Formula & Symmetry & Case & Method & Remark & Electrical resistivity at 300 K [uOhm cm] & experiment \\
\hline
PtAu & P4/mmm & 3 + 3 superlattice & DFT (PBEsol) & - & 16.1 & Au0.5Pt0.5 (alloy): resistivity = 43.5 μΩ cm (quenched single-phase solid solution, approximate maximum near 50% Au) \\
Mg₂TiAl & No. 123 & keeping the Mg₂TiSn lattice & r2SCAN meta-GGA & - & 19.3 & - \\
Y₃InO & No. 221 & - & r2SCAN meta-GGA & - & 31.0 & - \\
LaZn₂Ga₃ & No. 191 & - & r2SCAN meta-GGA & - & 18.1 & - \\
Mo₃N & No. 167 & - & r2SCAN meta-GGA & - & 41.9 & - \\
Ca₄AlAs & No. 123 & - & DFT (PBEsol) & doubtful & 88.9 & - \\
Ca₂YMg₃ & No. 123 & - & DFT (PBEsol) & - & 31.4 & - \\
Y₂CoSn₃ & No. 8 & - & r2SCAN meta-GGA & - & 79.0 & - \\
VSn & No. 198 & - & r2SCAN meta-GGA & doubtful & 60.3 & - \\
Y₂AsTe & No. 166 & - & DFT (PBEsol) & - & 22.0 & - \\
HfZrCN & No. 31 & - & DFT (PBEsol) & - & 19.5 & - \\
W₂Nb₃C₅ & No. 187 & - & DFT (PBEsol) & - & 34.0 & - \\
TiCu₂Si & No. 216 & - & DFT (PBEsol) & - & 49.6 & - \\
PtNiCuAl₃ & No. 156 & [11̄00] axis strained uniaxially by +2.4% & r2SCAN meta-GGA & - & 9.7 & - \\
ScPd₅As & No. 123 & - & r2SCAN meta-GGA & - & 17.1 & - \\
Sc₃ZrAs₂ & No. 115 & keeping the Sc₃ZrSb₂ lattice & DFT (PBEsol) & - & 70.0 & - \\
delafossite PdCoO₂ & - & [0001] axis strained uniaxially by +1.5% & DFT (PBEsol) & - & 4.6 & unstrained PdCoO2 (delafossite, R-3m): resistivity = 2.6 μΩ cm (in the basal plane, 300 K, transport) \\
YZnSi & No. 109 & - & r2SCAN meta-GGA & - & 26.4 & - \\
TiTaWAg & No. 99 & keeping the TiTaWRu lattice & DFT (PBEsol) & - & 29.0 & - \\
AuPd & No. 51 & keeping the AuAg lattice & DFT (PBEsol) & - & 6.9 & unstrained AuPd (alloy, Fm-3m): resistivity = 23.53 μΩ cm (293 K, recommended value from a critical evaluation of measurements) \\
RuPt₃ & No. 123 & - & r2SCAN meta-GGA & - & 10.6 & - \\
Mg₆GaAl & No. 38 & - & r2SCAN meta-GGA & - & 11.3 & - \\
SrTa2Si2C & P4/mmm & on the lattice of SrMo2Si2C & DFT (PBEsol) & - & 46.4 & - \\
Ti₂ZnGa & No. 123 & - & r2SCAN meta-GGA & - & 23.8 & - \\